With GGA-PBE, we obtain for ordered In0.6Al0.4P in R3m, rhombohedral a computed E_g^dir of 1.161 eV. Measurements on In0.6Al0.4P (alloy, P63mc) find a band gap of 2.23 eV (nanostructure, 300 K, photoluminescence).
Calculations on the (0001) surface of β-Si3N4 in P63/m (4.4 Å film) with HSE06@PBE yield a computed E_g^dir of 2.782 eV. Measurements on bulk Si3N4 (c (cubic), Fd-3m) find a band gap of 4.8 eV.
With LAK, we obtain for Zn5S3SeTe in Imm2, orthorhombic a computed E_g^dir of 2.106 eV.
Calculations on a 2D slab of ordered GeS0.5Se0.5 in Pmc2_1, orthorhombic (3-layer-thick film) with PBE0@PBE yield a computed E_g^dir of 2.280 eV. When bulk GeS0.5Se0.5 (alloy, Pnma) is measured, the smallest direct gap is 1.38 eV (polarised absorption and photoreflectance).
With DFT-LDA, we obtain for the ordered Sn0.25Ge0.75 (11-20) surface in P3m1, trigonal (slab thickness 10.4 Å, H-passivated) a computed E_g^dir of 0.747 eV.
With HSE, we obtain for a 2D slab of SnPtS2Se2 in Pm, monoclinic (3-layer-thick film) a computed E_g^dir of 1.534 eV.
With r²SCAN, we obtain for Ga2AlP2As in I-4m2 a computed E_g^dir of 1.841 eV.
With DFT-LDA, we obtain for a sheet of ScSbSeTe2 in R3m (1 layer) a computed E_g^dir of 0.849 eV.
Calculations on the ordered Sn0.5Ge0.5O2 (010) surface in P2_1/c, monoclinic (9.9 Å slab) with GGA-PBE yield a computed E_g^dir of 0.983 eV.
With PBE+D3, we obtain for the BeSiP2 (11-20) surface in R3m, rhombohedral (9.0 Å slab) (remark: doubtful: the gap is so narrow that the bands may be crossed or inverted) a computed E_g^dir of 0.651 eV.
With LAK, we obtain for the ditantalum pentoxide (010) surface in Pmmn, orthorhombic (19.7 Å slab) a computed E_g^dir of 2.381 eV. Experimentally, bulk Ta2O5 (Amm2) has a band gap of 4.0 eV (powder, diffuse reflectance).
With PBE0@PBE, we obtain for a sheet of orthorhombic GeS in Pnma (2 layers) a computed E_g^dir of 2.798 eV. In experiments on bulk GeS (Pnma), the smallest direct gap is 1.7 eV (single crystal, 20 K, photoreflectance).
With PBE+D3(BJ), we obtain for the (101) surface of Bi2O2Te in I4/mmm (11.3 Å film) a computed E_g^dir of 0.694 eV.
With HSE06@PBE, we obtain for HfSSe in P3m1, trigonal a computed E_g^dir of 2.532 eV.
With r²SCAN, we obtain for the ordered In0.2Ga0.8As (100) surface in I-4, tetragonal (9.1 Å slab) a computed E_g^dir of 1.095 eV. In experiments on In0.2Ga0.8As (alloy, F-43m), the band gap is 1.13 eV (film, 300 K, direct, epitaxial single crystal on (100) GaAs, n = 1e17 to 1e18 cm-3, electroreflectance).
Calculations on the rock-salt magnesium selenide (001) surface in Fm-3m, cubic (13.6 Å slab) with HSE06@PBE yield a computed E_g^dir of 3.083 eV. In experiments on bulk MgSe (zinc blende, F-43m), the band gap is 4.05 eV (300 K).
Calculations on the Cd5S2Se2Te (100) surface in I-4m2, tetragonal (8.6 Å slab) with HSEsol yield a computed E_g^dir of 1.925 eV.
With PBE0@PBE, we obtain for the ordered Cd0.5Zn0.5Te (11-20) surface in R3m, rhombohedral (4.5 Å slab) a computed E_g^dir of 3.552 eV.
Calculations on the ordered Mg0.6Zn0.4O (100) surface in C2/m, monoclinic (8.7 Å slab) with GGA-PBE (remark: doubtful: the gap is so narrow that the bands may be crossed or inverted) yield a computed E_g^dir of 0.050 eV.
With GGA-PBE, we obtain for ordered In0.25Al0.75N in P3m1, trigonal a computed E_g^dir of 1.425 eV.
Calculations on the (11-20) surface of ferroelectric LiTaO3 in R3c (5.2 Å film) with WC yield a computed E_g^dir of 3.900 eV. As measured, bulk LiTaO3 (R3c) has a smallest direct gap of 4.9 eV (298 K).
Calculations on the In3PAs2 (010) surface in Imm2, orthorhombic (19.0 Å slab) with HSE yield a computed E_g^dir of 1.398 eV. Experimentally, bulk In3PAs2 (alloy, F-43m) has a band gap of 0.7 eV (0 K, transmission edge and photoluminescence).
With HSE, we obtain for a 2D slab of α-germanium(II) selenide (1-layer-thick film) a computed E_g^dir of 1.618 eV. In the lab, GeSe (Pnma) shows a smallest direct gap of 1.52 eV (nanostructure, 4 layers, diffuse reflectance).
Calculations on HfSnS4 in Imma, orthorhombic with GGA-PBEsol yield a computed E_g^dir of 0.335 eV.
Calculations on a 2D slab of Bi3SbS2Te4 in Cm, monoclinic (2-layer-thick film) with rev-vdW-DF2 yield a computed E_g^dir of 0.547 eV.
With GGA-PBE, we obtain for the (100) surface of LaSi2NbO8 in I-4m2 (6.9 Å film) a computed E_g^dir of 2.557 eV.
Calculations on Mo3SeS5 in Cm, monoclinic with HSE06@PBE yield a computed E_g^dir of 1.514 eV.
Calculations on a 2D slab of SnBiSbTe4 in R3m, rhombohedral (2-layer-thick film) with r²SCAN yield a computed E_g^dir of 0.591 eV.
Calculations on BiSbSe3 in R3m with r²SCAN+D3(BJ) yield a computed E_g^dir of 0.379 eV.
With PBE0+D3(BJ)-ATM, we obtain for Li4AgCuSb2 in R3m, rhombohedral a computed E_g^dir of 1.771 eV.
With HSE06@PBE, we obtain for the ZnSiPAs (010) surface in Cc, monoclinic (7.7 Å slab) a computed E_g^dir of 1.560 eV.
Calculations on the (010) surface of Hg3Zn2SeTe4 in Cm (6.7 Å film) with GGA-PBE yield a computed E_g^dir of 0.995 eV.